Calculated properties

C4H14Cl2CoN2O6 (P2_1/c) / PET-OMat-S (machine-learned potential) / volume: 10.9 Å³ per atom [experiment: volume 10.00 Å³/atom (120 K, diffraction)]
Ir8Mo (I4/mmm) / HISS / density of states within about 0.2 eV of the Fermi level: 0.547 states/eV per atom